We ran HSE06 + spin-orbit coupling on electron carriers in LaRbO2 (space group R-3m, No. 166) and found that its S at carrier concentration 1e+18 cm⁻³ and T = 900 K is -688 uV/K, its S at carrier concentration 1e+19 cm⁻³ and T = 900 K is -490 uV/K, its S at carrier concentration 1e+20 cm⁻³ and T = 900 K is -295 uV/K and its S at carrier concentration 1e+21 cm⁻³ and T = 900 K is -127 uV/K.
When zinc-blende GaAs (space group F-43m) is calculated with r2SCAN meta-GGA, the peak center of the strongest Raman line is 265 cm⁻¹, the Raman peak area percent (strongest line) is 100, the absolute Raman scattering efficiency of the strongest line is 5000 ×10⁻⁹ per cm per sr, the Raman scattering efficiency integrated over the whole spectrum is 5000 ×10⁻⁹ per cm per sr and the average electronic contribution to the dielectric constant is 11.63. When GaAs (F-43m) is measured, the electronic permittivity is 10.8 (single crystal, 298 K, reflectivity).
We ran r2SCAN meta-GGA on beta′-ZnAg and found that its pressure dependence ∂νi/∂P of the highest-frequency vibration is 3.8 cm-1/GPa, its mode gamma of the highest-energy phonon is 2.60, its lowest mode Grüneisen constant from 50 cm-1 upwards is 2.6 and its bulk modulus of elasticity is 108 GPa.
When CoNa2GeO4 (space group Pmn2_1, No. 31) (at T = 300 K) is calculated with r²SCAN+U, the 50% thermal conductivity accumulation frequency is 59 cm⁻¹ and the 90% thermal conductivity accumulation frequency is 158 cm⁻¹.
We ran r²SCAN+rVV10 and r²SCAN on 1T-hafnium disulfide and found that its Frohlich constant for electrons is 1.56, its Eb (electron polaron) is 56 meV, its electron polaron effective mass is 0.92 mₑ, its hole Fröhlich parameter αh is 1.84, its hole polaron binding energy is 69 meV and its average longitudinal optical (LO) phonon energy is 36 meV.
We ran r²SCAN+rVV10 on tantalum oxytrifluoride (space group Cmcm, No. 63) (at T = 600 K) and found that its cubic anharmonic force as a percentage of the harmonic force at classical thermal displacements is 23, its four-phonon percentage of the total scattering rate of heat-carrying phonons is 25 and its tunnelling contribution as a percentage of thermal conductivity is 20.
We ran HSE06 + spin-orbit coupling on electron carriers in ordered Sn0.25Ge0.5Si0.25 (space group I-42d, No. 122) and found that its peak τ-scaled power factor σS²/τ at 300 K is 22 ×10¹⁰ W/(m K² s), its peak τ-scaled power factor σS²/τ at 600 K is 71 ×10¹⁰ W/(m K² s) and its peak τ-scaled power factor σS²/τ at 900 K is 130 ×10¹⁰ W/(m K² s).
When GaZnAsS (space group R3m, No. 160) is calculated with r2SCAN meta-GGA (remark: without LO-TO splitting), the highest Γ-point phonon frequency is 308 cm⁻¹.
We ran r²SCAN+U on V2SiO4 (space group Pnma, No. 62) (at T = 300 K) and found that its phonon frequency at 50% of cumulative κ_lat (grain size 100 nm) is 113 cm⁻¹ and its phonon frequency at 90% of cumulative κ_lat (grain size 100 nm) is 257 cm⁻¹.
We ran r²SCAN + spin-orbit coupling on p-type conduction in sodium aurate (space group Cmcm, No. 63) and found that its S at carrier concentration 1e+18 cm⁻³ and T = 600 K is 759 uV/K, its S at carrier concentration 1e+19 cm⁻³ and T = 600 K is 561 uV/K, its S at carrier concentration 1e+20 cm⁻³ and T = 600 K is 365 uV/K and its S at carrier concentration 1e+21 cm⁻³ and T = 600 K is 186 uV/K.
When Ni2MgF6 (space group P-31m, No. 162) is calculated with r²SCAN+U, the specific heat capacity at constant volume cV (T = 298 K) is 0.726 kJ/(kg K).
We ran r²SCAN + spin-orbit coupling on p-type conduction in magnesium tantalate (space group Pbcn, No. 60) (remark: The holes are so heavy that they may hop rather than move in bands, which the calculation assumes) and found that its S at carrier concentration 1e+18 cm⁻³ and T = 600 K is 826 uV/K, its S at carrier concentration 1e+19 cm⁻³ and T = 600 K is 627 uV/K, its S at carrier concentration 1e+20 cm⁻³ and T = 600 K is 430 uV/K and its S at carrier concentration 1e+21 cm⁻³ and T = 600 K is 237 uV/K.
We ran r2SCAN meta-GGA on VFeRuAl (space group F-43m) (at 300 K) and found that its cubic anharmonic force as a percentage of the harmonic force at classical thermal displacements is 9, its four-phonon percentage of the total scattering rate of heat-carrying phonons is 4 and its tunnelling contribution as a percentage of thermal conductivity is 0.00.
When orthorhombic silicon phosphide (space group Cmc2_1, No. 36) (at T = 300 K) is calculated with r²SCAN+rVV10, the lattice contribution to the thermal conductivity parallel to a is 92 W/(m K), the κph ∥ b is 30 W/(m K) and the κL,c is 3.1 W/(m K).
When ZrMo2O8 (space group Pmn21) is calculated with r2SCAN meta-GGA, the upper limit of the phonon spectrum is 1020 cm⁻¹, the frequency of the uppermost LO branch as q → 0 is 1017 cm⁻¹, the centroid of the phonon DOS is 381 cm⁻¹, the Debye temperature from the first moment of the phonon density of states is 731 K, the maximum phonon gap is 305 cm⁻¹ and the zero-point vibrational energy (ZPVE) is 70.8 meV per atom.
When FeScAs2O8 (space group I-4m2, No. 119) is calculated with r²SCAN+U, the Fe RMS displacement per axis at 0 K is 0.044 Å, the Sc RMS displacement per axis at 0 K is 0.040 Å, the As RMS displacement per axis at 0 K is 0.033 Å and the O RMS displacement per axis at 0 K is 0.059 Å.
When p-type conduction in gamma-manganese tetraphosphide is calculated with HSE06 + spin-orbit coupling, the S at carrier concentration 1e+18 cm⁻³ and T = 600 K is 669 uV/K, the S at carrier concentration 1e+19 cm⁻³ and T = 600 K is 471 uV/K, the S at carrier concentration 1e+20 cm⁻³ and T = 600 K is 280 uV/K and the S at carrier concentration 1e+21 cm⁻³ and T = 600 K is 136 uV/K.
When TbAl3(BO3)4 (space group R32) is calculated with r2SCAN meta-GGA, the mean atomic volume is 9.0 A^3/atom. In the lab, TbAl3(BO3)4 (R32) shows a volume of 9.06 Å³/atom (100 K, diffraction).
When p-type conduction in In2BaO4 (space group P2_1/m, No. 11) is calculated with r²SCAN + spin-orbit coupling, the S at carrier concentration 1e+18 cm⁻³ and T = 300 K is 720 uV/K, the S at carrier concentration 1e+19 cm⁻³ and T = 300 K is 522 uV/K, the S at carrier concentration 1e+20 cm⁻³ and T = 300 K is 329 uV/K and the S at carrier concentration 1e+21 cm⁻³ and T = 300 K is 165 uV/K.
We ran r²SCAN+rVV10 on CdSnAsP (space group Cc) (at 600 K) and found that its 50% thermal conductivity accumulation frequency is 30 cm⁻¹ and its 90% thermal conductivity accumulation frequency is 78 cm⁻¹.
We ran HSE06 + spin-orbit coupling on electron carriers in tellurium dioxide (space group P-1, No. 2) and found that its S at carrier concentration 1e+18 cm⁻³ and T = 900 K is -747 uV/K, its S at carrier concentration 1e+19 cm⁻³ and T = 900 K is -548 uV/K, its S at carrier concentration 1e+20 cm⁻³ and T = 900 K is -351 uV/K and its S at carrier concentration 1e+21 cm⁻³ and T = 900 K is -156 uV/K.
When ordered Cd0.25Zn0.75Se (space group P-4m2, No. 115) is calculated with r²SCAN and r²SCAN+rVV10 (remark: signs depend on the cell's orientation), the r51 (electronic contribution) is 2.34 pm/V and the r13 (electronic contribution) is 2.35 pm/V.
When electron carriers in K2NiF4-type ZrSr2O4 is calculated with HSE06 + spin-orbit coupling, the peak τ-scaled power factor σS²/τ at 300 K is 9.0 ×10¹⁰ W/(m K² s), the peak τ-scaled power factor σS²/τ at 600 K is 18 ×10¹⁰ W/(m K² s) and the peak τ-scaled power factor σS²/τ at 900 K is 27 ×10¹⁰ W/(m K² s).
When pyrargyrite (Ag3SbS3) (space group R3c) is calculated with HSE06 hybrid DFT, the optical permittivity ε_opt is 7.18, the optical index n is 2.68, the optical birefringence is 0.182, the below-gap reflectance is 0.208 and the electronic dipole polarizability is 25.7 Å³ per formula unit. Measurements on it find a refractive index of 3.1 (pyrargyrite, at 589 nm) and a size of the birefringence of 0.2 (pyrargyrite, at 589 nm, uniaxial negative).